First-principles data

Within r²SCAN+D3(BJ), VPF [Cmmm, no. 65] (remark: not the ground state) is found to have a net magnetic moment μ of 0.4 μB/atom.
fcc iron [Fm-3m, no. 225] was studied in DFT-LDA (remark: not the ground state), where its net magnetic moment μ equals 0.0 μB/atom. In experiments on Fe (fcc, Fm-3m), the saturation moment per atom is 2.5 μB (film, metastable fcc, epitaxial, high-spin, lattice constant 3.65 A).
Within PBE+U, Eu7TaSi4 [Pmn2_1, no. 31] is found to have a net magnetic moment μ of 4.3 μB/atom.
Within HSE06 hybrid DFT, Li4TaCo3O8 [R-3m, no. 166] is found to have a net magnetic moment μ of 0.6 μB/atom.
Within DFT (PBEsol), MnZnS2 [Cm, no. 8] (-2% biaxial strain parallel to (010)) is found to have a net magnetic moment μ of 0.0 μB/atom.
CaNiV3O8 [R-3m, no. 166] was studied in PBE+U, where its net magnetic moment μ equals 0.4 μB/atom.
VRu2NbO8 [Pm, no. 6] was studied in DFT (PBEsol), where its net magnetic moment μ equals 0.1 μB/atom.
Within r2SCAN meta-GGA, CuCrTiS4 [Ima2, no. 46] is found to have a net magnetic moment μ of 0.4 μB/atom.
MnCo3 [R-3m, no. 166] ((0001) in-plane biaxial strain of -1.5%, no out-of-plane cell relaxation) was studied in DFT (PBEsol), where its net magnetic moment μ equals 1.9 μB/atom. Experiment gives unstrained Co0.75Mn0.25 (alloy, Fm-3m) a saturation moment per atom of 0.5 μB (magnetisation).
Within DFT-LDA, Pb2TiTaO6 [P4/mmm, no. 123] (uniaxially strained by +1% along [100]) (remark: doubtful) is found to have a net magnetic moment μ of 0.0 μB/atom.
Within DFT (PBE), Co2Ti4Si2Ge3 [Ibam, no. 72] is found to have a net magnetic moment μ of 0.0 μB/atom.
Y2MnFePb2 [P-4m2] was studied in DFT (PBEsol), where its net magnetic moment μ equals 1.0 μB/atom.
VNbAs2Cl2 [P2/m, no. 10] ((010) in-plane biaxial strain of +3%, no out-of-plane cell relaxation) was studied in DFT (PBEsol), where its net magnetic moment μ equals 0.0 μB/atom.
MnHfO3 [R3c, no. 161] ((0001) in-plane biaxial strain of +1.5%, no out-of-plane cell relaxation) was studied in DFT (PBE), where its net magnetic moment μ equals 0.0 μB/atom.
Within r²SCAN0, magnesium manganite [I4_1/a, no. 88] (remark: not the ground state) is found to have a net magnetic moment μ of 1.1 μB/atom. When MgMn2O4 (phase not stated) is measured, the saturation moment per atom is 0.029 μB (4.2 K, approximate).
CuAl2O4 [Fd-3m] was studied in DFT-LDA, where its net magnetic moment μ equals 0.1 μB/atom.